Computed values

compound & symmetry & system & functional & remark & result & observed \\
\hline
La3LuO & Pm-3m & - & r²SCAN & - & calculated band gap 0.00 eV & - \\
PrCu2Si2 & I4/mmm & - & r²SCAN & - & formation energy -0.61 eV/atom & - \\
delta-TiH2 & Fm-3m & - & PBEsol & - & phonon-limited resistivity at 300 K 67.9 μΩ cm & resistivity = 71 μΩ cm (polycrystal, 298 K, AC impedance at 10 Hz) \\
hexagonal In2ZnS4 & P6_3mc & - & r2SCAN+rVV10 & - & mean electron effective mass 0.18 m_e & - \\
AlZnYbH & P4/nmm & - & PBE & - & volume 15.6 Å³/atom & - \\
RbBe2BO3F2 & R32 & - & r²SCAN & - & electronic permittivity by r2SCAN 2.16 & - \\
L12 Rh3Hf & - & - & r2SCAN, for the best-conducting or the mean polarisation & above a zero of ε1 at 0.79 eV that is too damped to count & energy of the lowest plasmon for the best-conducting or the mean polarisation 10.38 eV & - \\
W7Ba5Rb4O28 & P-4 & - & r²SCAN & - & calculated least direct gap 3.65 eV & - \\
TaTl3O4 & Imm2 & - & DD-r2SCANH with spin-orbit coupling & - & calculated band gap 3.70 eV & - \\
TaNaSeS & P3m1 & - & HSE06 & - & calculated least direct gap 1.80 eV & - \\
delafossite CuRhO2 & R-3m & - & r²SCAN & - & density 7.04 g/cm³; energy above competing phases -36 meV/atom; cohesive energy 4.56 eV/atom & - \\
TaSeF3 & Cc & - & the Bethe-Salpeter equation (on r2SCAN's bands) & - & binding energy of the lowest singlet exciton by the Bethe-Salpeter equation 1.458 eV; height of the first bright exciton above the lowest singlet 5 meV; separation of the lowest singlet from the first that isn't dark 5 meV; total oscillator strength of the first bright exciton 0.41 per nm³; best-polarised oscillator strength of the first bright exciton 1.2 per nm³; height of the lowest singlet exciton above the lowest triplet 201.5 meV & - \\
PtLi2Si2 & R-3m & wavelength: 633, thickness: 10 & r2SCAN, from the optical spectrum & - & plasma energy of the free electrons 3.61 eV & - \\
Pt2ThSi2 & P4/nmm & - & r²SCAN & - & volume 17.9 Å³/atom & - \\
TaNa7As4 & Pmn2_1 & - & r²SCAN & - & electronic permittivity 6.60 & - \\
TaAgOCl4 & C2/m & - & r2SCAN+rVV10 & - & net magnetic moment 0.00 μB/atom & - \\
TiPN3 & Cc & temperature: 300 & r²SCAN & - & lattice thermal conductivity in its best direction at 300 K by the Boltzmann equation in r2SCAN 32.33 W/(m K); mean lattice thermal conductivity with one isotope of each element at 300 K by the Boltzmann equation in r2SCAN 23.52 W/(m K); share of the heat-carrying phonons' scattering that is by four-phonon collisions at 300 K by the Boltzmann equation in r2SCAN 2 %; free path beyond which half of the heat is carried at 300 K by the Boltzmann equation in r2SCAN 76.6 nm & - \\
Sc2MgSe4 & Cmmm & - & HSE06+D3 & - & volume 21.6 Å³/atom & - \\
SnO & Pca21 & - & r2SCAN with independent particles and optB86b-vdW's gap, where absorption reaches 1 per μm & by direct transitions alone, 0.54 eV above the indirect gap & photon energy at which absorption reaches 1 per μm 2.26 eV & - \\
RbCrSCl & P4/nmm & - & r2SCAN+rVV10 & - & mean electron effective mass 1.17 m_e & - \\
TcRbO3 & Pm-3m & - & r²SCAN & - & largest atomic moment 0.61 μB; magnetisation 0.00 T; size of the spin polarisation at Fermi level 0.0 %; lead of parallel spins over the best other order -30 meV per magnetic atom & - \\
LuI2Br & P-1 & - & r2SCAN+rVV10 & - & formation energy -1.71 eV/atom & - \\
LuSeF & P4/nmm & temperature: 300 & Boltzmann equation in PET-MAD, on a structure that the potential relaxed and DFT didn't & - & share of the lattice thermal conductivity that is tunnelling between modes at 300 K by the Boltzmann equation in a learned potential 6 %; share of the heat-carrying phonons' scattering that is by four-phonon collisions at 300 K by the Boltzmann equation in a learned potential 8 %; free path beyond which half of the heat is carried at 300 K by the Boltzmann equation in a learned potential 6.5 nm & - \\
CuIr4B2 & C2/m & - & r²SCAN & - & net magnetic moment 0.00 μB/atom & - \\